{"formula": "ilmenite-type manganese(II) titanate", "xc": "MS2", "cell length a [Å]": 5.110, "lattice constant c [Å]": 14.212, "expt.": "a = 5.14, c = 14.36 Å (E2_2 (ilmenite type))"}
{"formula": "mixed-valence perovskite AuCsI3", "xc": "vdW-DF3-opt2", "atomic volume [A^3/atom]": 40.0, "expt.": "volume = 41.49 Å³/atom (297 K, diffraction)"}
{"formula": "cubic cesium lead trichloride", "case": "structure relaxed with r2SCAN+rVV10", "xc": "B3LYP", "calculated minimum direct band gap [eV]": 3.12}
{"formula": "AlMnCu2 Heusler alloy", "sg": "No. 225", "xc": "PET-OMATPES (a learned potential that was trained on r2SCAN), at its own relaxed structure and not DFT's", "formation energy [eV/atom]": -0.27}
{"formula": "Cs2HgSn3Se8 (cesium mercury tin selenide)", "sg": "No. 19", "xc": "B3LYP", "remark": "it relaxed far from the starting structure", "formation energy [eV/atom]": -0.69}
{"formula": "antifluorite magnesium stannide", "sg": "No. 225", "xc": "GGA-PBEsol", "cell length a [Å]": 6.746, "expt.": "a = 6.76 Å (cF12)"}
{"formula": "Co2TiSi", "sg": "Fm-3m", "xc": "OFR2", "magnetization M [μB/atom]": 0.50, "expt.": "saturation moment per atom = 0.4725 μB (polycrystal, 2 K, SQUID-VSM saturation magnetization)"}
{"formula": "bismuth copper oxyselenide", "sg": "No. 129", "xc": "HSE", "calculated minimum direct band gap [eV]": 1.27}